First-principles data

Formula, Space group, System, expt., Functional, Result
CdSe, "Fm-3m, #225", -, CdSe (P63mc): volume 28.05 Å³/atom (diffraction), PBE+D3, average volume per atom 23 Å3/atom
TaP, "I4₁md, #109", -, -, PBEsol, average volume per atom 15 Å3/atom
Li4HCl3, Pm-3m, -, -, PBEsol, heat of formation -1.4 eV per atom
W₃Ag, "Pm-3m, #221", -, -, r²SCAN, D(E) averaged from about 0.2 eV below to about 0.2 eV above E_F 0.504 states/eV per atom; mean carrier speed at the Fermi energy 6.781 10⁵ m/s; unscreened plasma energy averaged over polarisation directions 6.412 eV; (ρλ)_avg over directions 8.713 10⁻¹⁶ Ω m²
antiperovskite Sc₃InB, -, -, -, PBE, computed energy gap 0.0 eV
CuAg3I4, P-43m, -, -, PBE, directionally averaged hole effective mass (harmonic mean) 0.486 m0; G_VRH 7.52 GPa; aggregate Young's modulus Y (VRH) 20.74 GPa; max. Γ phonon freq. (computed cell) 119.1 cm^-1; enthalpy of mixing ΔH_mix from the F-43m end members CuI and AgI 4.678 meV/atom; isotropic Poisson ratio (VRH) 0.379
tetragonal PbTiO₃, "P4mm, #99", under biaxial strain of -0.8% in the (001) plane, -, GW (G₀W₀@PBE), computed energy gap 3.6 eV
CaNi₂Si₂, "I4/mmm, #139", -, -, MACE-MPA-0 (machine-learned potential), average volume per atom 15 Å3/atom
CaRh₂P₂, "I4/mmm, #139", lattice fixed to that of BaRh₂P₂, -, r²SCAN, "D(E) averaged from about 0.2 eV below to about 0.2 eV above E_F 0.603 states/eV per atom; unscreened plasma energy averaged over polarisation directions 4.195 eV; ab-plane unscreened plasma frequency 4.231 eV; bare c-axis plasma frequency ω_p,c 4.121 eV; (ρλ)_avg over directions 14.72 10⁻¹⁶ Ω m²; (ρλ)_ab 13.95 10⁻¹⁶ Ω m²"
Li₂AuSn, "F-43m, #216", pressure: 8 GPa, Li2AuSn (F-43m) at ambient pressure: volume 16.68 Å³/atom (diffraction), LDA, average volume per atom 15 Å3/atom
ZnSe, -, -, band gap 2.7 eV (p-type), PBE, computed energy gap 1.4 eV
marcasite FeS2, Pnnm, +3% uniaxial strain along [001], -, GW (G₀W₀@PBE), "computed direct gap E_g,dir 0.928 eV"